Within GGA-PBEsol, CN₂NbTi₂ in P3m1 (remark: doubtful) is found to have an incompressibility of 300 GPa.
Within GGA-PBEsol, dihafnium silicide in I4/mcm is found to have a c-axis resistivity–mean free path product of 11.02 10⁻¹⁶ Ω m².
hexagonal titanium diboride was studied in SCAN, where its density of states within about 0.2 eV of the Fermi energy equals 0.126 states/eV per atom.
AlCoNbRh in P4mm was studied in MACE-MPA-0 (machine-learned potential), where its incompressibility equals 202 GPa.
Within GGA-PBE, zinc-blende aluminium phosphide in F4̄3m (+1% uniaxial strain along [001]) is found to have an average volume per atom of 21.0 Å^3/atom.
MgPd in Pm-3m (on the lattice of MgAu) was studied in GGA-PBE, where its density of states within about 0.2 eV of the Fermi energy equals 0.475 states/eV per atom, its mean carrier speed at the Fermi energy equals 7.921 10⁵ m/s, its unscreened plasma energy averaged over polarisation directions equals 7.516 eV and its ⟨ρλ⟩ (orientational average) equals 8.299 10⁻¹⁶ Ω m².
wurtzite aluminium nitride (-1% biaxial strain in the (0001) plane) was studied in GGA-PBEsol (remark: without LO-TO splitting), where its highest optical phonon frequency at Γ equals 722 cm^-1. When AlN (F-43m) is measured, the highest zone-centre phonon is 646 cm⁻¹ (film, infrared spectroscopic ellipsometry).
Within PET-MAD-S 1.6 (machine-learned potential), AlB2-type ZrB2 in P6/mmm (at 2.5 GPa) is found to have an average volume per atom of 10.1 Å^3/atom. In experiments on ZrB2 (P6/mmm) at ambient pressure, the volume is 10.18 Å³/atom (diffraction).
Within GGA-PBEsol, hcp cadmium metal in P6₃/mmc (at 4 GPa) (remark: without LO-TO splitting) is found to have a highest optical phonon frequency at Γ of 135 cm^-1.
NRuW in P4/nmm was studied in PET-MAD-S 1.6 (machine-learned potential), where its formation energy per atom equals -0.08 eV/atom.
rock-salt SrO in Fm-3m was studied in r²SCAN, where its average volume per atom equals 17.3 Å^3/atom. When SrO (Fm-3m) is measured, the volume is 17.01 Å³/atom (diffraction).
Within SevenNet-0 (machine-learned potential), delta-Al3Ni2 in P-3m1 (+3% uniaxial strain along [0001]) is found to have an E(ε) − E(0) of 6.293 meV/atom and a stress along the uniaxial loading direction (positive for tension) of 4.571 GPa.
BN in F-43m (-2% uniaxial strain along [110]) was studied in GW (G0W0 from PBE), where its calculated band gap equals 5.88 eV. Measurements on unstrained BN (cubic, F-43m) find a band gap of 6.4 eV.
Within r²SCAN, hcp elemental silver (+1% biaxial strain in the (0001) plane) is found to have an average volume per atom of 17.5 Å^3/atom. Experimentally, unstrained Ag (P63/mmc) has a volume of 17.81 Å³/atom (diffraction).
SiTiC in Cmmm was studied in DFT-LDA, where its density of states within about 0.2 eV of the Fermi energy equals 0.531 states/eV per atom.
Within PBE+D3(BJ), Li₂MgO₂ in P3̄m1 is found to have a m_e* of 0.54 m_e.